First-principles data

formula & symmetry & case & measured & functional & remark & mean atomic volume [Å³ per atom] \\
\hline
Y2Sc3In2N7 & R3m & -1% biaxial strain in the (0001) plane & - & PET-OMat-S+D3(BJ) (machine-learned potential) & - & 12.3 \\
lead zirconium oxide & Pnma & - & PbZrO3 (Pbam): volume = 14.25 Å³/atom (300 K, diffraction) & DFT (PBEsol) & - & 13.9 \\
rhombohedral iron trifluoride & R$\bar{3}$c & (0001) plane strained biaxially by +3% & unstrained FeF3 (R-3c): volume = 12.98 Å³/atom (diffraction) & PET-OMat-S (machine-learned potential) & doubtful: the cell's symmetry or starting geometry may have kept it from a lower structure & 14.7 \\
CdCoO$_{3}$ & Pm$\bar{3}$m & - & - & PET-OMat-S (machine-learned potential) & - & 10.9 \\
ordered Ta$_{0.5}$Nb$_{0.5}$Mo$_{0.5}$W$_{0.5}$N$_{2}$ & Pmm2 & - & - & DFT (PBE) & - & 10.6 \\
SiGe & P-6m2 & +1.6% uniaxial strain along [11-20] & - & PET-OMat-S (machine-learned potential) & - & 22.2 \\
ordered Hf$_{0.25}$Zr$_{0.25}$Ti$_{0.5}$O$_{2}$ & I$\bar{4}$ & - & - & SevenNet-0 (machine-learned potential) & - & 10.9 \\
GaSb2P3 & I-4m2 & - & - & DFT (PBE) & - & 25.9 \\
perovskite MgGeO3 & Pnma & -1.5% uniaxial strain along [001] & unstrained MgGeO3 (C2/c): volume = 10.88 Å³/atom (293 K, diffraction) & PBE+D3 & - & 9.5 \\
Y$_{2}$CoAgBi$_{2}$ & R3m & (0001) plane strained biaxially by -2% & - & DFT (PBEsol) & - & 23.0 \\
cubic rubidium fluosilicate & Fm$\bar{3}$m & under uniaxial strain of -0.5% in the [001] direction & - & PET-OMAD-S (machine-learned potential) & - & 16.6 \\
ordered Hf$_{0.25}$Zr$_{0.75}$S$_{2}$ & R$\bar{3}$m & - & - & DFT (PBE) & - & 19.3 \\
ordered ScIn$_{0.5}$Ga$_{0.5}$S$_{3}$ & Cm & - & - & DFT (PBEsol) & - & 21.1 \\
titania & C2 & - & TiO2 (P42/mnm): volume = 10.41 Å³/atom (diffraction) & DFT-LDA & - & 24.2 \\
La2MoN2O2 & P-6m2 & at 5 GPa & - & SevenNet-l3i5 (machine-learned potential) & doubtful: it relaxed to a cell whose proportions differ from the given one's by over 8% & 16.2 \\
PbZnSSe & Pmm2 & - & - & DFT (PBE) & - & 26.7 \\
bcc iron & - & under uniaxial strain of +1.5% in the [110] direction & unstrained Fe (Im-3m): volume = 11.64 Å³/atom (10 K, diffraction) & MEAM (force field) & - & 11.8 \\
Ti$_{2}$TaWN$_{4}$ & P3m1 & - & - & MACE-MPA-0 (machine-learned potential) & - & 10.0 \\
MgCo6Si4Ge2 & P3m1 & -2% biaxial strain in the (0001) plane & - & r2SCAN meta-GGA & - & 11.6 \\
Li$_{2}$InSn & Fm$\bar{3}$m & under an applied pressure of 2 GPa & - & r2SCAN meta-GGA & - & 18.6 \\
SnCd$_{2}$Se$_{2}$Te & P3m1 & under an applied pressure of 4.5 GPa & - & DFT-LDA & - & 23.2 \\
ordered K$_{0.5}$Li$_{0.5}$NbO$_{3}$ & R3 & - & - & DFT (PBE) & - & 13.0 \\
ordered Ga$_{0.8}$Al$_{0.2}$P$_{0.2}$As$_{0.8}$ & Cm & (001) plane strained biaxially by +2.25% & - & GFN1-xTB (tight binding) & - & 23.8 \\
GaB$_{5}$As$_{6}$ & Pmm2 & - & - & r2SCAN meta-GGA & - & 15.0 \\